We ran HSE06@PBE on the (100) surface of θ-Al2O3 [C2/m] (17.2 Å film) and found that its calculated E_g^dir is 6.420 eV. Measurements on bulk Al2O3 (corundum, R-3c) find a band gap of 9.1 eV (300 K, normal-incidence specular reflectance).

We ran r2SCANh on monoclinic SnGeSi4O12 [C2, #5] (remark: doubtful: it includes the strain energy of another functional's geometry) and found that its mixing energy relative to GeSi2O6 and SnSi2O6 in the C2 structure is 4.251 meV per atom.

When orthorhombic ordered W0.5Mo0.5 [Ama2, #40] is calculated with r2SCAN, the density of states N(E) averaged over approximately E_F ± 0.4 eV is 0.466 states/eV per atom.

When the (010) surface of rammelsbergite (NiAs2) (11.5 Å thick film) is calculated with LDA, the density of states N(E) averaged over approximately E_F ± 0.2 eV is 0.494 states/eV per atom.

When a (101)-oriented L10 PtPd surface [P4/mmm, #123] (13.5 Å thick film) is calculated with PBEsol, the average nearest-neighbor distance is 2.733 angstrom, the slab thickness d between the centres of the outermost atoms is 11.34 angstrom and the smallest interatomic separation is 2.713 angstrom.

When a neutral S monovacancy (V_S) (site 1 of 3) in trigonal ZrSSe [P3m1, #156] (relative to the pure elements, supercell of 36 atoms) is calculated with PBE+D3(BJ), the defect formation enthalpy ΔH_f is 3.93 eV.

When neutral Zr on the Pt site (Zr_Pt) in trigonal ZrPtSe3Te [P3m1, #156] (relative to the pure elements, supercell of 24 atoms) is calculated with PBE+D3(BJ), the defect formation enthalpy ΔH_f is -1.29 eV.

We ran vdW-DF-cx on S-site Sb (Sb_S) (site 5 of 5) in trigonal Hf3S5Se [P3m1, #156] (1 in every 20 substituted) (remark: doubtful: the moment doesn't fit the electron count, so bands are partly filled on this k-mesh) and found that its total spin magnetic moment of the cell is 0.556 Bohr magnetons and its highest spin magnetic moment among all atomic sites is 0.263 Bohr magnetons.

We ran PBE on a neutral C monovacancy (V_C) (site 1 of 4) in rhombohedral TiSi3C4 [R3m, #160] (cell size N_atoms = 32) (remark: doubtful: the moment doesn't fit the electron count, so bands are partly filled on this k-mesh) and found that its calculated widest gap in the density of states around E_F is 0.348 eV and its calculated energy gap between occupied and unoccupied states is 0.000 eV.

We ran LDA on the (100) surface of B3N2As [Imm2] (5.7 Å film) and found that its surface energy is 0.16 J/m^2.

We ran BLYP on Nb4NiSi [P4/mcc] and found that its volume per atom is 16.9 Å^3/atom.

When cubic GeTe is calculated with PBEsol, the volume per atom is 25.6 Å^3/atom. Experiment gives GeTe (Fm-3m) a volume of 27.27 Å³/atom (diffraction).